{"formula": "ScNbO4", "sg": "P-4m2", "case": "at 12 GPa", "measured": "ScNbO4 (monoclinic wolframite-type, P2/c) at ambient pressure: band gap = 4.8 eV (powder, UV-vis diffuse reflectance)", "xc": "GW (G0W0 from PBE)", "calculated band gap [eV]": 2.93}
{"formula": "GeSb2SeTe3", "sg": "Cm", "xc": "rev-vdW-DF2", "volume [Å³ per atom]": 29.9}
{"formula": "AlSb", "sg": "F-43m", "case": "-1.5% biaxial strain in the (001) plane", "measured": "unstrained AlSb (F-43m): volume = 28.86 Å³/atom (diffraction)", "xc": "r2SCAN meta-GGA", "volume [Å³ per atom]": 28.9}
{"formula": "PbHgZn6S8", "sg": "P3m1", "xc": "DFT (PBEsol)", "volume [Å³ per atom]": 21.3}
{"formula": "simple cubic Bi", "sg": "Pm-3m", "measured": "Bi (R-3m): volume = 35.38 Å³/atom (diffraction)", "xc": "PBE+D3(BJ)", "volume [Å³ per atom]": 33.6}
{"formula": "B2 ScPt", "measured": "Debye temperature = 227 K (CsCl type, calorimetric, extrapolated to 0 K)", "xc": "r2SCAN meta-GGA", "elastic constant C44 [GPa]": 54.74, "Poisson's ratio (Hill average)": 0.362, "longitudinal speed of sound in a polycrystal [km/s]": 4.343, "transverse speed of sound in a polycrystal [km/s]": 2.021, "elastic Debye temperature [K]": 259.5}
{"formula": "GeSb2Se2Te2", "case": "isolated sheet, +0.75% uniaxial strain along the shortest lattice vector", "xc": "rVV10", "lowest optical phonon at the zone centre (negative if imaginary) [cm⁻¹]": 28.10}
{"formula": "GeBi2Sb2Te7", "sg": "P3m1", "xc": "HSE06 hybrid DFT", "remark": "doubtful: the step to a band edge, which was taken from another method's bands, may not hold here", "calculated band gap [eV]": 0.52}
{"formula": "B2 MnAu", "sg": "Pm-3m", "xc": "DFT (PBE)", "volume [Å³ per atom]": 16.4}
{"formula": "LaSc2S4I", "sg": "P4/mmm", "case": "same cell size and shape as LaSc2S4Br", "xc": "DFT (PBEsol)", "mean distance to the nearest neighbour [Å]": 2.552, "mean distance from the I site to its 2 nearest neighbours [Å]": 2.720}
{"formula": "Mg2Zn3O5", "sg": "Imm2", "xc": "SevenNet-l3i5 (machine-learned potential)", "formation energy [eV per atom]": -1.91}
{"formula": "ScGaAl2O6", "sg": "R32", "case": "R32 order with 25% unlike pairs", "xc": "DFT (PBE)", "remark": "doubtful: it includes the strain energy of another functional's geometry", "energy relative to the R3 order [meV/atom]": 3.101}
{"formula": "ZrGe5N8", "sg": "R-3m", "xc": "DFT-LDA", "volume [Å³ per atom]": 10.4}
{"formula": "TaSiCSn", "sg": "Pmm2", "xc": "DFT (PBE)", "remark": "doubtful", "density of states within about 0.2 eV of the Fermi level [states/eV per atom]": 0.630, "mean Fermi velocity [10⁵ m/s]": 3.096}
{"formula": "AgAuO2", "sg": "P-3m1", "xc": "DFT (PBE)", "density of states within about 0.2 eV of the Fermi level [states/eV per atom]": 0.600, "mean Fermi velocity [10⁵ m/s]": 2.628}
{"formula": "Hf5C2N3", "sg": "R-3m", "xc": "r2SCAN meta-GGA", "volume [Å³ per atom]": 12.0}
{"formula": "zinc-blende CdS", "sg": "F-43m", "case": "-1.5% biaxial strain in the (111) plane", "measured": "unstrained CdS (phase not stated): hole mass = 0.8 m_e (weighted average)", "xc": "TPSS", "hole mass (harmonic mean over directions) [m_e]": 0.326, "energy relative to the unstrained cell [meV/atom]": 3.427, "mean in-plane stress, positive in tension [GPa]": -1.398}
{"formula": "AlBP2", "sg": "R3m", "case": "at 3 GPa", "xc": "DFT (PBE)", "calculated smallest direct gap [eV]": 1.575}
{"formula": "ScInO3", "sg": "R-3", "case": "(0001) biaxial strain, ε = +0.5%", "xc": "DFT (PBEsol)", "calculated band gap [eV]": 2.93}
{"formula": "4H-GeC", "case": "initial space group P63mc, form 1", "xc": "DFT-LDA", "formation energy [eV per atom]": 0.38}
{"formula": "WSi2", "sg": "P6/mmm", "xc": "TPSS", "remark": "doubtful: it includes the strain energy of another functional's geometry", "energy relative to the P6222 structure [meV/atom]": 606.8}
{"formula": "epsilon-FeSi", "case": "at 4 GPa", "measured": "FeSi (cubic B20, P213) at ambient pressure: highest zone-centre phonon = 454 cm⁻¹ (single crystal, 4 K, far-infrared reflectivity)", "xc": "MACE-MPA-0 (machine-learned potential)", "remark": "without LO-TO splitting", "highest zone-center phonon [cm⁻¹]": 402}
{"formula": "monoclinic SrBiO3", "xc": "HSE06@PBE", "calculated smallest direct gap [eV]": 1.963}
{"formula": "rock-salt VC", "sg": "Fm-3m", "case": "(001) biaxial strain, ε = +1.6%", "xc": "RPBE", "lowest optical phonon at the zone centre (negative if imaginary) [cm⁻¹]": 473.3}